DFT results

WSe2 (space group P-6m2), at 2 GPa by rev-vdW-DF2 -> volume 20 Å3/atom [lab value: WSe2 (P63/mmc) at ambient pressure: volume = 20.26 Å³/atom (diffraction)]
triclinic C12H4I4O2S4 (space group P-1), ε_biax = +1% in the (100) plane by optPBE-vdW -> strain energy Es 0.094 meV atom⁻¹, average in-plane stress (tensile positive) 0.167 GPa
monoclinic Rb2NbBr2I4 (space group C2/m), uniaxial ε_[100] = +1.5%, ε⊥ = 0 by vdW-DF-cx -> electronic DOS in a window of about ±0.2 eV centered on the Fermi energy 1.004 states/eV per atom
rhombohedral Au2AgIn2Sn (space group R3m), ε_biax = -3.6% in the (0001) plane by r2SCAN -> lattice strain perpendicular to the (0001) planes 5.077 %
orthorhombic HRhS2 (space group Pmn21), ε_biax = -1.6% in the (010) plane by rev-vdW-DF2 -> volume 16 Å3/atom
Pd7Hg (space group Fm-3m) by PBEsol -> bulk modulus B 189 GPa
hexagonal RbBeAs (space group P63/mmc) by PBEsol -> bulk modulus B 41 GPa
rhombohedral Sc2Rh4ZnPb (space group R-3m) by rev-vdW-DF2 -> electronic DOS in a window of about ±0.2 eV centered on the Fermi energy 0.240 states/eV per atom
monoclinic MnHgF2 (space group C2/m), +3% (001) biaxial strain, out-of-plane dimension fixed by r2SCAN -> maximum atom-resolved spin moment 4.618 μ_B
rhombohedral Pt4GeSe5 (space group R-3m) by PET-OMat-S (machine-learned potential) -> lowest ω_opt(Γ) (< 0 if imaginary) -51.23 cm-1
CrAg3 (space group I4/mmm) by mBEEF -> magnetic moment 1.1 Bohr magnetons per atom
tetragonal Li2TiF6 (space group P42/mnm) by GW (G0W0 from r2SCAN) -> calculated electronic band gap 8.8 eV
cubic TaRuFeIn (space group F-43m) by r2SCAN -> a-axis length 6.219 angstrom, mass per unit volume 12.50 g/cm³, average nearest-neighbor distance 2.693 angstrom
orthorhombic CoNi7B4 (space group Amm2), uniaxial strain ε = -1% along [001] by PBEsol -> volume 8 Å3/atom
tetragonal RbMg4Sb3 (space group P4/mmm), uniaxial strain ε = -0.5% along [001] by HSE06 -> me* 0.36 m_0
tetragonal Ta2MnAu9 (space group P4/mmm) by PET-OMat-S (machine-learned potential) -> VRH shear modulus G 14.98 GPa, VRH Young's modulus 43.30 GPa, elastic stiffness coefficient c11 142.0 GPa, elastic stiffness coefficient c12 130.4 GPa, elastic stiffness coefficient c13 120.2 GPa, elastic stiffness coefficient c33 150.2 GPa